Formula & Symmetry & System & Method & Remark & Result & measured \\
\hline
Pb$_{2}$SnS$_{3}$ & P$\bar{3}$m1 & - & DFT-PBEsol & - & V/N 25.0 Å^3/atom & - \\
ScIn$_{2}$GaN$_{4}$ & P3m1 & - & CHGNet 0.3.0 (machine-learned potential) & - & V/N 14.7 Å^3/atom & - \\
ordered Al$_{0.5}$Ga$_{0.5}$Sb & P$\bar{4}$m2 & - & DFT (r2SCAN) & - & calculated direct band gap 0.955 eV & - \\
Ga$_{3}$Al$_{3}$P$_{4}$As$_{2}$ & Pmm2 & - & DFT (r2SCAN) & - & lattice parameter along the a axis 3.913 Å; lattice parameter b 3.913 Å; c lattice constant 16.58 Å; density ρ 3.689 g cm⁻³; average nearest-neighbor distance 2.385 Å & - \\
Ni7Cu6Ge2 & Fd-3m & - & DFT-PBE & - & lattice parameter along the a axis 11.31 Å & - \\
Sn$_{5}$Cu$_{3}$O$_{8}$ & P4mm & -2.25% biaxial strain parallel to (001) & rev-vdW-DF2 & - & out-of-plane strain ε$_{⊥}$ for the (001) orientation 2.283 % & - \\
In4P3Sb & Amm2 & - & DFT (LDA) & - & Debye characteristic temperature from elastic data 263.4 K & - \\
RuCuAl$_{4}$ & P4/mmm & - & PET-OMAD-S (machine-learned potential) & - & VRH shear modulus G 56.49 GPa; Young's modulus (Voigt–Reuss–Hill average) 144.7 GPa; c$_{11}$ 201.6 GPa; c$_{12}$ 39.22 GPa; c$_{13}$ 66.34 GPa; c$_{33}$ 253.8 GPa & - \\
Hf3Si3N8 & Imm2 & - & DFT (r2SCAN) & - & longest center-to-vertex distance in the Hf coordination polyhedron 2.218 Å & - \\
GeSb$_{2}$S$_{2}$Te$_{2}$ & R3m & - & rVV10 & - & V/N 27.9 Å^3/atom & - \\
ScGa$_{2}$AlN$_{4}$ & P3m1 & +2.4% biaxial strain parallel to (0001) & DFT-PBE & - & directional harmonic mean hole mass ⟨1/m$_{h}$*⟩⁻¹ 1.870 m0; strain energy per atom 13.49 meV atom⁻¹; avg. in-plane stress (+ = tension) 7.164 GPa & - \\
Sc$_{3}$BSn & Pm$\bar{3}$m & uniaxially strained by -2% along [111] & DFT-PBEsol & without LO-TO splitting & maximum zone-center phonon frequency (no LO-TO splitting) 496 1/cm & - \\
SnPb$_{4}$SSe$_{4}$ & C2/m & - & PET-OMat-S (machine-learned potential) & - & formation energy per atom -0.54 eV atom⁻¹ & - \\
SnGe$_{2}$Si$_{3}$N$_{8}$ & Pm & +1.2% biaxial strain parallel to (001) & DFT-PBE & doubtful & directional harmonic mean hole mass ⟨1/m$_{h}$*⟩⁻¹ 1.345 m0 & - \\
BiSbTe$_{2}$ & P3m1 & - & DFT-PBE & doubtful: it includes the strain energy of another functional's geometry & formation energy per atom -0.15 eV atom⁻¹ & - \\
FeSi-type osmium monosilicide & P2$_{1}$3 & - & DFT-PBE & without LO-TO splitting & maximum zone-center phonon frequency (no LO-TO splitting) 479 1/cm & - \\
SnPt$_{2}$S$_{3}$Se$_{3}$ & P3m1 & - & DFT (LDA) & - & directional harmonic mean hole mass ⟨1/m$_{h}$*⟩⁻¹ 1.076 m0 & - \\
Ga$_{3}$PAs$_{2}$ & P3m1 & - & revPBE & - & directional harmonic mean hole mass ⟨1/m$_{h}$*⟩⁻¹ 0.080 m0 & - \\
CsPbBr2I & P4/mmm & - & DFT-PBEsol & - & softest optical mode frequency at q = 0 (negative if unstable) -29.59 1/cm & - \\
LaMnSi$_{2}$ & Cmcm & +2.4% biaxial strain parallel to (100) & SevenNet-l3i5 (machine-learned potential) & - & V/N 19.1 Å^3/atom & unstrained LaMnSi2 (Cmcm): volume = 18.86 Å³/atom (293 K, diffraction) \\
ZrSSe & - & nanosheet & DFT-PBE & - & electron affinity 5.21 eV & - \\
rock-salt SrTe & Fm-3m & +2% uniaxial strain along [111], other dimensions held & DFT-PBE & without LO-TO splitting & maximum zone-center phonon frequency (no LO-TO splitting) 107 1/cm & - \\
ordered Ga$_{0.5}$Al$_{0.5}$N & Cm & +2% equibiaxial strain in (100), other strain components zero & PBE0@PBE & - & calculated direct band gap 4.567 eV & - \\
Sc$_{2}$MgSnO$_{6}$ & P$\bar{6}$m2 & - & MACE-MPA-0+D3(BJ) (machine-learned potential) & - & c$_{44}$ 67.12 GPa & - \\